DFT results

## zircon-type YCrO4
r²SCAN results
mean atomic volume: 13.2 Å³ per atom
expt.: volume 13.17 Å³/atom (diffraction)

## Hf2Au (I4/mmm)
GGA-PBEsol results
mean atomic volume: 19.8 Å³ per atom
expt.: volume 20.19 Å³/atom (diffraction)

## Ni3B (Pnma)
r²SCANh results
mean atomic volume: 9.1 Å³ per atom
expt.: volume 9.48 Å³/atom (293 K, diffraction)

## Ba2TiO4 (P21/c)
revPBE+D3 results
mean atomic volume: 17.8 Å³ per atom
expt.: volume 17.65 Å³/atom (diffraction)

## AgSbO3 (Fd-3m)
vdW-DF3-opt2 results
mean atomic volume: 13.8 Å³ per atom
expt.: volume 13.44 Å³/atom (298 K, diffraction)

## LiSrAl3N4 (P-1)
r²SCAN results
mean atomic volume: 11.5 Å³ per atom

## Hg2SO4 (P2/c)
SCAN results
mean atomic volume: 16.7 Å³ per atom
expt.: volume 16.61 Å³/atom (diffraction)

## Y3Fe5O12 (Ia-3d)
LAK results
mean atomic volume: 12.2 Å³ per atom
expt.: volume 11.84 Å³/atom (diffraction)

## A15 Mo3Al (Pm-3n)
OFR2 results
mean atomic volume: 15.0 Å³ per atom

## L21 Rh2MnSn
optB86b-vdW results
mean atomic volume: 15.2 Å³ per atom
expt.: volume 15.27 Å³/atom (diffraction)

## Pb2NbO2(SeO3)2Cl (P21)
PBE0 results
mean atomic volume: 17.2 Å³ per atom
expt.: volume 16.40 Å³/atom (293 K, diffraction)

## La5Ge3 (P6_3/mcm)
RPBE results
mean atomic volume: 31.6 Å³ per atom

## CsGdHgSe3 (Cmcm)
HSEsol results
mean atomic volume: 31.1 Å³ per atom
expt.: volume 31.44 Å³/atom (153 K, diffraction)

## CuMnO2 (C2/m)
revPBE results
mean atomic volume: 12.2 Å³ per atom
expt.: volume 11.38 Å³/atom (diffraction)

## Mg2Pb (Fm-3m)
r²SCAN-L results
mean atomic volume: 26.5 Å³ per atom
expt.: volume 26.62 Å³/atom (diffraction)

## diamond-cubic Ge (Fd-3m)
vdW-DF2 results
mean atomic volume: 26.5 Å³ per atom
expt.: volume 22.64 Å³/atom (298 K, diffraction)